Simulation summary

WC predicts that ZnAgCa in C2/m ((001) plane strained biaxially by -1.5%) has an atomic volume of 20.8 Å³/atom.
Measurements on CaTiO3 (Pnma) find a volume of 11.18 Å³/atom (298 K, diffraction). DFT-PBEsol predicts that CaTiO3 in Pm-3m has an atomic volume of 11.4 Å³/atom.
MACE-MPA-0 (machine-learned potential) gives AlB<sub>2</sub>N<sub>2</sub>P in P3m1 an atomic volume of 9.6 Å³/atom.
Experimentally, Ba2BiSbO6 (Fm-3m) has a volume of 15.79 Å³/atom (diffraction). PBEsol+D3 gives Ba2BiSbO6 in Fm-3m an atomic volume of 15.8 Å³/atom.
PET-OMat-S (machine-learned potential) predicts that Li3La in Fm-3m has an atomic volume of 25.8 Å³/atom.
revPBE gives InGaAs2 in Aem2 an atomic volume of 27.8 Å³/atom.
DFT-PBE predicts that HgCdSeTe in R3m (at 1 gigapascals) has an atomic volume of 32.4 Å³/atom.
PET-MAD-S 1.6 (machine-learned potential) gives Zn<sub>2</sub>Ta in P6<sub>3</sub>/mmc an atomic volume of 14.5 Å³/atom.
PET-MAD-S 1.6 (machine-learned potential) predicts that TiTaNbN3 in Imm2 (-0.5% uniaxial strain along [010]) has an atomic volume of 10.3 Å³/atom.
PBE+D3(BJ) gives In6Ga2Te3Se5 in Pm (+1% biaxial strain in the (001) plane) an atomic volume of 30.7 Å³/atom.
SevenNet-0 (machine-learned potential) gives ZnSbAsO in P4/nmm an atomic volume of 18.0 Å³/atom.
DFT-PBEsol gives Ni6GeSi in P4/mmm (-1.2% biaxial strain in the (001) plane) an atomic volume of 10.5 Å³/atom.